{"formula": "NiZr2Hf", "sg": "P4/mmm", "xc": "HSE06", "ΔEf [eV/atom]": -0.1}
{"formula": "CuLi5O4", "sg": "C2/m", "xc": "r2SCAN-L", "ΔEf [eV/atom]": -1.7}
{"formula": "Al2ZnPtSr", "sg": "I4mm", "xc": "SCAN", "remark": "doubtful: it includes the strain energy of another functional's geometry", "ΔEf [eV/atom]": -0.8}
{"formula": "AlHgSCl", "sg": "P3m1", "xc": "rVV10", "ΔEf [eV/atom]": -1.1}
{"formula": "TaB4", "sg": "P63/mmc", "xc": "HSE06", "ΔEf [eV/atom]": -0.3}
{"formula": "TeAsCl", "sg": "P63mc", "xc": "r2SCAN+rVV10", "remark": "doubtful: it includes the strain energy of another functional's geometry", "ΔEf [eV/atom]": -0.4}
{"formula": "CuCrNb2", "sg": "Fm-3m", "xc": "r2SCAN-L", "ΔEf [eV/atom]": 0.2}
{"formula": "Al2In2NSb3", "sg": "Pmm2", "xc": "PET-OMat-S (machine-learned potential)", "ΔEf [eV/atom]": 0.0}
{"formula": "W2AlSi3", "sg": "P4mm", "xc": "PET-OMat-S (machine-learned potential)", "ΔEf [eV/atom]": -0.3}
{"formula": "InSc2YN", "sg": "P4/mmm", "xc": "HSE06", "ΔEf [eV/atom]": -1.2}
{"formula": "Pb2Hf2CGe3", "sg": "Pmm2", "xc": "HSE06", "ΔEf [eV/atom]": 0.5}
{"formula": "NaBHfO4", "sg": "I-4", "xc": "PBEsol", "ΔEf [eV/atom]": -2.7}
{"formula": "Na2GeBr3Cl", "sg": "Amm2", "xc": "r2SCAN", "ΔEf [eV/atom]": -1.4}
{"formula": "Cs3TlIn2O6", "sg": "C2/m", "xc": "LDA", "remark": "doubtful: it includes the strain energy of another functional's geometry", "ΔEf [eV/atom]": -1.6}
{"formula": "GaAgTeS", "sg": "I212121", "xc": "MS-PBEl", "remark": "doubtful: it includes the strain energy of another functional's geometry", "ΔEf [eV/atom]": -0.3}
{"formula": "In3Pd2", "sg": "P-3m1", "measured": "formation enthalpy = -285 kJ/mol (at 300 K, by direct drop calorimetry)", "xc": "optB88-vdW", "ΔEf [eV/atom]": -0.4}
{"formula": "MgCa2TeO6", "sg": "C2/m", "xc": "LDA", "remark": "doubtful: it includes the strain energy of another functional's geometry", "ΔEf [eV/atom]": -2.7}
{"formula": "LiH3O2", "sg": "C2/m", "measured": "formation enthalpy = -188.77 kcal/mol (single crystal, 298 K)", "xc": "r2SCAN+D3(BJ)", "ΔEf [eV/atom]": -1.4}
{"formula": "Sc6Mg2BO", "sg": "Fm-3m", "xc": "SevenNet-0 (machine-learned potential)", "ΔEf [eV/atom]": -0.8}
{"formula": "SnPb4BaS6", "sg": "C2/m", "xc": "WC", "ΔEf [eV/atom]": -0.9}
{"formula": "In2TeS4", "sg": "I4/m", "xc": "r2SCAN", "ΔEf [eV/atom]": -0.5}
{"formula": "Zn2Ag2Cu2Y", "sg": "Imm2", "xc": "GAM", "ΔEf [eV/atom]": -0.1}
{"formula": "Ta3VC2", "sg": "Pm", "xc": "r2SCAN", "ΔEf [eV/atom]": -0.7}
{"formula": "Sc2SnSe4", "sg": "R-3m", "xc": "r2SCAN", "remark": "doubtful: it includes the strain energy of another functional's geometry", "ΔEf [eV/atom]": -1.4}
{"formula": "CaPbHfZrO6", "sg": "Cm", "xc": "PBEsol", "ΔEf [eV/atom]": -3.0}
{"formula": "AlV2", "sg": "Cmcm", "xc": "r2SCAN+D3(BJ)", "ΔEf [eV/atom]": -0.2}
{"formula": "BaMg2AgSi", "sg": "I4mm", "xc": "SOGGA", "ΔEf [eV/atom]": -0.3}
{"formula": "Mo2S2SeTe", "sg": "Cm", "xc": "rVV10", "ΔEf [eV/atom]": -0.7}
{"formula": "InAg2Hf", "sg": "P2/m", "xc": "LDA", "remark": "doubtful: it includes the strain energy of another functional's geometry", "ΔEf [eV/atom]": -0.1}
{"formula": "Mg2SiS4", "sg": "I-42m", "xc": "SevenNet-0+D3(BJ) (machine-learned potential)", "ΔEf [eV/atom]": -1.2}
{"formula": "LaBa3", "sg": "Pmm2", "xc": "LDA", "ΔEf [eV/atom]": 0.1}
{"formula": "BiSF", "sg": "P63mc", "xc": "LDA", "ΔEf [eV/atom]": -1.4}